1. Cs3Co2(ClO4)Cl6 [Cmm2, No. 35]: r2SCAN meta-GGA E_form -1.25 eV/atom
2. Rb9Ni8O17 [Cm, No. 8]: r²SCAN+U E_form -1.21 eV/atom
3. CeMoO3 [R3c, No. 161]: r²SCAN+U E_form -2.91 eV/atom
4. Ca3GeN3 [R-3, No. 148]: r2SCAN meta-GGA E_form -0.99 eV/atom
5. ScHfBr4F2 [Cmmm, No. 65]: r²SCAN+rVV10 E_form -2.49 eV/atom
6. YPt2Al [P63/mmc, No. 194]: r2SCAN meta-GGA E_form -1.27 eV/atom
7. LuRh2Ge2 [I4/mmm, No. 139]: r2SCAN meta-GGA E_form -0.88 eV/atom
8. BaPt2Si2 [P4/nmm, No. 129]: DFT (PBE) E_form -0.82 eV/atom
9. W2Be2C3 [R-3m]: r2SCAN meta-GGA E_form -0.13 eV/atom
10. NaCoPO4 [P21]: DFT (PBE) E_form -1.82 eV/atom
11. Ag6V2O7 [R-3, No. 148]: r²SCAN+rVV10 E_form -1.23 eV/atom
12. Co2CrO6 [P-31m, No. 162]: r2SCAN meta-GGA E_form -1.29 eV/atom
13. Sr2NiMnO6 [P-3m1, No. 164]: r2SCAN meta-GGA E_form -2.26 eV/atom
14. Be2Si [Fm-3m]: HSEsol E_form 0.25 eV/atom
15. Yb3TlN [Pm-3m, No. 221]: r2SCAN meta-GGA E_form -0.96 eV/atom
16. KYMgCl6 [P312, No. 149]: r²SCANh E_form -2.35 eV/atom
17. TlBaI3 [Cmcm, No. 63]: r²SCAN+rVV10 E_form -1.48 eV/atom
18. Li3AlP2 [Ibam, No. 72]: LAK E_form -0.85 eV/atom
19. Tl2Hg2Se3S [P1, No. 1]: r²SCAN+rVV10 E_form -0.28 eV/atom
20. LiAlO2 [P63mc, No. 186]: r2SCAN meta-GGA E_form -2.95 eV/atom [observed: LiAlO2 (P41212): formation enthalpy -1190 kJ/mol (298 K, Kubaschewski's thermochemical tables)]
21. BaMnCuAs2 [I-4m2, No. 119]: r2SCAN meta-GGA E_form -0.80 eV/atom
22. CdPoO3 [R3c]: DFT (PBEsol) E_form -1.08 eV/atom
23. RbLuOF2 [Pmma, No. 51], non-spin-polarized: r²SCAN+rVV10 E_form -3.62 eV/atom
24. FeCoSi [Imm2]: r2SCAN meta-GGA E_form -0.35 eV/atom
25. RbLiOs2O6 [P63/mcm, No. 193]: r2SCAN meta-GGA E_form -1.44 eV/atom
26. Dy3CoGaS7 [P63]: r2SCAN meta-GGA E_form -1.74 eV/atom
27. CsMg2Au2 [I4/mmm, No. 139]: DFT (PBE) E_form -0.32 eV/atom
28. TlMoF4 [Immm, No. 71]: r2SCAN meta-GGA E_form -2.42 eV/atom
29. Cs2YInBr6 [Fm-3m, No. 225]: r²SCAN+rVV10 E_form -1.83 eV/atom
30. Na2(HSO4)2·H2O [P1, No. 1]: r²SCAN+rVV10 E_form -1.51 eV/atom
31. Cr4O5(OH)3 [Cm, No. 8]: r²SCAN+U E_form -1.94 eV/atom
32. Rb2TeS2 [C2/c, No. 15]: r2SCAN meta-GGA E_form -0.96 eV/atom